DFT results

formula	symmetry	case	experiment	method	remark	result
rhombohedral MgAl₂TiO₆	No. 148	-	-	GGA-PBEsol	-	volume 10.3 Å³ per atom
monoclinic magnesium metatitanate (MgTiO₃)	No. 12	-	-	AM05	-	hole mass (harmonic mean over directions) 2.523 m_e
hexagonal LiO	P63/mmc	-0.8% biaxial strain in the (10-10) plane	-	r²SCAN	-	energy relative to the unstrained cell 0.908 meV/atom; mean in-plane stress, positive in tension -1.604 GPa
tetragonal HgZn₄Te₅	No. 119	+3.6% [100]/[001] shear strain	-	Stillinger-Weber (force field)	-	energy relative to the unstrained cell 2.484 meV/atom; shear stress 0.768 GPa
monoclinic PbCd₃S₄	No. 8	(100) biaxial strain, ε = +2%	-	MACE-MPA-0 (machine-learned potential)	-	lowest optical phonon at the zone centre (negative if imaginary) 24.23 cm⁻¹
monoclinic Fr₃AtI₂Br₃Cl₃	No. 8	-	-	GGA-PBEsol	-	shear modulus (Hill average) 5.55 GPa; Young's modulus (Hill average) 14.26 GPa; highest zone-centre vibration of the computed cell 239.6 cm⁻¹; energy of mixing from FrIBrCl and FrAtBrCl in the R3m structure 0.039 meV/atom; Poisson's ratio (Hill average) 0.285; longitudinal speed of sound in a polycrystal 1.851 km/s
orthorhombic K₂Li₄BiSb	No. 25	-	-	HISS	-	calculated smallest direct gap 1.337 eV; hole mass (harmonic mean over directions) 0.325 m_e; shear modulus (Hill average) 11.24 GPa; Young's modulus (Hill average) 27.58 GPa; Poisson's ratio (Hill average) 0.227; longitudinal speed of sound in a polycrystal 3.156 km/s
Br2ICl	C2/m	+3% biaxial strain in the (001) plane	-	TPSSh	-	calculated smallest direct gap 2.100 eV
orthorhombic InGa₂N₂As	No. 44	-	-	MS-PBEl	-	density of states within about 0.2 eV of the Fermi level 0.139 states/eV per atom
Ag	Fm-3m	+1.6% uniaxial strain along [111], other dimensions held	unstrained Ag (Fm-3m): band gap = 0 eV (a metal, no gap)	HSE	-	calculated band gap 0.00 eV
γ''-NbNi3	I4/mmm	+2% uniaxial strain along [001]	-	PET-OMat-S (machine-learned potential)	without LO-TO splitting	top optical phonon 234 cm⁻¹
orthorhombic InGaB₂N₄	No. 38	-	-	HSE	-	calculated smallest direct gap 3.229 eV
monoclinic BiAlO₃	No. 8	-	-	r2SCAN+D4	-	energy of formation -2.32 eV per atom
K2Ca2BiAs	P4mm	-	-	r2SCAN+D3(BJ)-ATM	-	mean electronic relative permittivity 5.723; long-wavelength refractive index (mean over directions) 2.392
trigonal In₂Al₄P₅As	No. 156	-	-	r2SCAN+D3(BJ)	-	hole mass (harmonic mean over directions) 0.338 m_e
tetragonal LaIrAsO	No. 129	-	-	MACE-MPA-0 (machine-learned potential)	without LO-TO splitting	top optical phonon 406 cm⁻¹
tetragonal Mg₃Hg₂Se₅	No. 119	-	-	HSE	without LO-TO splitting	top optical phonon 317 cm⁻¹
trigonal cadmium telluride (CdTe)	No. 156	-	CdTe (F-43m): highest zone-centre phonon = 141 cm⁻¹ (Raman scattering)	r²SCAN	without LO-TO splitting	top optical phonon 162 cm⁻¹
rhombohedral Sc₂PbS₄	No. 166	-	-	r2SCAN+D3(BJ)	-	lowest optical phonon at the zone centre (negative if imaginary) 15.80 cm⁻¹
monoclinic AgAuAs₂O₄	No. 6	-	-	GGA-PBEsol	-	volume 14.2 Å³ per atom
orthorhombic SbAsS₂F₂	No. 31	-	-	rVV10	-	hole mass (harmonic mean over directions) 0.870 m_e
zinc-blende gallium antimonide	No. 216	+2.25% [110]/[001] shear strain	unstrained GaSb (ZnS type, F-43m): band gap = 0.7 eV (298 K)	r2SCAN0	-	calculated smallest direct gap 1.716 eV; energy relative to the unstrained cell 2.092 meV/atom; shear stress 1.076 GPa
hexagonal lead(II) telluride (PbTe)	No. 194	-	PbTe (Fm-3m): volume = 33.90 Å³/atom (diffraction)	SevenNet-l3i5 (machine-learned potential)	-	volume 35.5 Å³ per atom
tetragonal Y₃Ru₂Ni	No. 123	(110) biaxial strain, ε = +2%	-	GGA-PBEsol	without LO-TO splitting	top optical phonon 213 cm⁻¹
tetragonal Y₄CNO₂	No. 139	lattice fixed to that of Sc₄CNO₂	-	HSE	-	calculated band gap 0.00 eV
monoclinic Sn₂Si₅Ge	No. 6	-	-	PET-OMat-S (machine-learned potential)	-	volume 24.3 Å³ per atom
hexagonal LaCu₂Ga₃	No. 191	-	-	r²SCAN	-	lowest optical phonon at the zone centre (negative if imaginary) 88.01 cm⁻¹
orthorhombic In₅As₄Sb	No. 44	-	-	GGA-PBEsol	-	energy of formation -0.16 eV per atom
Hg2PI2	P-1	-	-	HSE06+D3(BJ)	-	calculated band gap 2.07 eV
Ti3MoAl2	P-3m1	-	-	GGA-PBEsol	-	bulk modulus 147 GPa
orthorhombic BaAg₂AlS₄	No. 23	-	-	GGA-PBEsol	doubtful	electron-phonon coupling constant λ 0.715; electrons' mean free path at 300 K 2.946 nm
trigonal Sc₃C₂	No. 164	pressurized to 10 GPa	-	r²SCAN	-	lowest optical phonon at the zone centre (negative if imaginary) 189.6 cm⁻¹